{"formula": "beta-AgI", "sg": "P63mc", "xc": "RPBE", "unit-cell parameter a [angstrom]": 4.800, "unit-cell parameter c [angstrom]": 7.858, "expt.": "a = 4.58, c = 7.49 Å (hexagonal, X-ray diffraction)"}
{"formula": "rock-salt PbTe", "sg": "Fm-3m", "xc": "DFT-LDA", "frequency of the highest optical mode at Γ with LO–TO splitting [cm-1]": 114, "LO phonon frequency at Γ [cm-1]": 114, "expt.": "zone-centre LO phonon = 112 cm⁻¹"}
{"formula": "strontium gallium sulfide", "sg": "Fddd", "xc": "r2SCAN meta-GGA", "total (electronic + ionic) dielectric constant": 8.7, "expt.": "static permittivity = 14 (orthorhombic)"}
{"formula": "inverse spinel cobalt gallate", "sg": "Imma", "xc": "revTPSS", "remark": "in its own antiferromagnetic order", "total magnetic moment per atom [Bohr magnetons per atom]": 0.00}
{"formula": "rubidium tetrachlorocuprate(II)", "sg": "Cmce", "xc": "r2SCAN+D4", "second-order elastic constant C33 [GPa]": 31.6, "second-order elastic constant C44 [GPa]": 14.5, "second-order elastic constant C66 [GPa]": 5.0}
{"formula": "Sr(OH)2", "sg": "Pnma", "xc": "B3LYP", "formation energy from the elements [eV/atom]": -1.96, "expt.": "formation enthalpy = -959.4 kJ/mol (298 K)"}
{"formula": "cubic Laves phase HoRh2", "xc": "r2SCAN+D3", "formation energy from the elements [eV/atom]": -0.82}
{"formula": "SrBi2Nb2O9", "sg": "Cmc21", "xc": "optB86b-vdW", "formation energy from the elements [eV/atom]": -2.47}
{"formula": "antifluorite diberyllium boride", "xc": "MS2", "V/N [Å^3/atom]": 7.9, "expt.": "volume = 8.49 Å³/atom (diffraction)"}
{"formula": "Cl7Nb3Se5", "sg": "P2_1/m", "xc": "RPBE", "remark": "it relaxed far from the starting structure", "V/N [Å^3/atom]": 38.8, "expt.": "volume = 24.81 Å³/atom (diffraction)"}
{"formula": "vysotskite (palladium(II) sulfide)", "sg": "P4_2/m", "xc": "r2SCAN meta-GGA", "unit-cell parameter a [angstrom]": 6.474, "unit-cell parameter c [angstrom]": 6.636, "expt.": "a = 6.429, c = 6.608 Å (PdS type, tP16)"}
{"formula": "uranium trialuminide", "sg": "Pm-3m", "xc": "BEEF-vdW", "unit-cell parameter a [angstrom]": 4.290, "expt.": "a = 4.265 Å (powder, 293 K, X-ray diffraction)"}
{"formula": "magnesium tetraboride", "sg": "Pnma", "xc": "DFT (PBE)", "unit-cell parameter a [angstrom]": 5.485, "lattice parameter b [angstrom]": 4.396, "unit-cell parameter c [angstrom]": 7.423, "expt.": "a = 5.464, b = 4.428, c = 7.472 Å (diffraction, on the paper's own axes)"}
{"formula": "BaS5Sn2", "sg": "Pccn", "case": "at the r2SCAN+rVV10 geometry", "xc": "HSE06 hybrid DFT", "computed E_g (direct) [eV]": 2.56}
{"formula": "M'-YTaO4", "sg": "P2/c", "xc": "vdW-DF3-opt2", "formation energy from the elements [eV/atom]": -3.50, "expt.": "formation enthalpy = -2067 kJ/mol (M' monoclinic, powder, 298 K, oxide melt solution calorimetry with literature oxide enthalpies)"}
{"formula": "CsCl-type IrLu", "xc": "MS2", "formation energy from the elements [eV/atom]": -0.83, "expt.": "formation enthalpy = -171 kJ/mol (298 K, high temperature calorimetry)"}
{"formula": "geikielite (magnesium metatitanate)", "sg": "R-3", "xc": "B3LYP", "unit-cell parameter a [angstrom]": 5.074, "unit-cell parameter c [angstrom]": 13.994, "expt.": "a = 5.055, c = 13.899 Å (ilmenite)"}
{"formula": "cubic gallium(III) phosphide", "xc": "r2SCANh", "zone-center TO phonon frequency [cm-1]": 364, "expt.": "zone-centre TO phonon = 367 cm⁻¹ (zincblende, Raman)"}
{"formula": "rock-salt samarium monosulphide", "sg": "Fm-3m", "case": "explicit 4f valence electrons", "xc": "r2SCAN0", "site-resolved spin magnetic moment of Sm [μB]": 5.89}
{"formula": "tetragonal calcium tungsten oxide", "xc": "optB88-vdW", "second-order elastic constant C33 [GPa]": 131, "second-order elastic constant C44 [GPa]": 32.9, "second-order elastic constant C66 [GPa]": 40.0, "expt.": "C33 = 132.4 GPa (1.5 K, ultrasound velocities), C44 = 34 GPa (single crystal, 293 K), C66 = 38.7 GPa (tetragonal, single crystal, 298 K)"}
{"formula": "B12H10O24Zn", "sg": "P2_1/c", "xc": "DFT-LDA", "remark": "it relaxed far from the starting structure", "unit-cell parameter a [angstrom]": 11.202, "lattice parameter b [angstrom]": 8.455, "unit-cell parameter c [angstrom]": 8.538, "interaxial angle β [degrees]": 102.00}
{"formula": "zinc-blende aluminium antimonide", "xc": "r2SCAN meta-GGA", "V/N [Å^3/atom]": 29.5, "expt.": "volume = 28.86 Å³/atom (diffraction)"}
{"formula": "Ba2O7Si2Zn", "sg": "C2/c", "xc": "HSE06+D3", "remark": "of the electrons alone, at long wavelengths", "n": 1.70, "birefringence": 0.0243}
{"formula": "Cs2Hg3I8", "sg": "Cm", "xc": "r2SCAN+rVV10", "unit-cell parameter a [angstrom]": 7.370, "lattice parameter b [angstrom]": 21.858, "unit-cell parameter c [angstrom]": 7.665, "interaxial angle β [degrees]": 110.16}